Calculated properties

Compound, Space group, System, Functional, Remark, Highest Γ-point phonon frequency [cm^-1], expt.
YSbOS₂, P4/nmm, -, LDA, without LO-TO splitting, 549, -
Ca₂MgPAs, Cmc2₁, -, PET-OMat-S (machine-learned potential), without LO-TO splitting, 334, -
Mg₂YPd₂, I4/mmm, with the lattice vectors of Mg₂YNi₂, HSE06, without LO-TO splitting, 371, -
MoNi₂Al, P4/mmm, shear strain of +4.5% between the [110] and [001] directions, PBEsol, without LO-TO splitting, 350, -
Si₅CGe₄, I4̄m2, shear strain of +3.6% between the [110] and [001] directions, PET-OMAD-S (machine-learned potential), without LO-TO splitting, 546, -
YCu₄Zn₂, I4/mmm, "+2.25% (001) biaxial strain, out-of-plane dimension fixed", PBEsol, without LO-TO splitting, 267, -
Na2MgSnSe4, I-4, at 0.5 GPa, r²SCAN, without LO-TO splitting, 306, -
Au₅AgAl, P4/mmm, -, PET-OMAD-S (machine-learned potential), without LO-TO splitting, 319, -
Sr₂ZnO₃, Pnma, "+2% (100) biaxial strain, out-of-plane dimension fixed", PBEsol, without LO-TO splitting, 509, -
La₂NiN₂, I4/mmm, -, r²SCAN, without LO-TO splitting, 552, -
CsAg₂ScP₂O₈, P3̄m1, with the lattice vectors of CsK₂ScP₂O₈, SevenNet-l3i5 (machine-learned potential), without LO-TO splitting, 1042, -
LaYInZn, F-43m, -, MACE-MPA-0 (machine-learned potential), without LO-TO splitting, 122, -
rock-salt cadmium oxide, -, "+2.4% (001) biaxial strain, out-of-plane dimension fixed", BLYP, without LO-TO splitting, 215, "unstrained CdO (rocksalt, Fm-3m): highest zone-centre phonon = 262 cm⁻¹ (infrared measurements)"
Ca₄La₄IrRu, I4/mmm, "biaxial ε∥ = +1%, (001) plane", PBEsol, without LO-TO splitting, 218, -
HfZrTiS₆, Cm, +2.4% uniaxial deformation along [010], rVV10, without LO-TO splitting, 331, -
R-niobium pentoxide, C2/m, -3% uniaxial deformation along [001], r2SCAN+D3(BJ)-ATM, without LO-TO splitting, 822, "unstrained Nb2O5 (N, C2/m): highest zone-centre phonon = 995 cm⁻¹ (298 K)"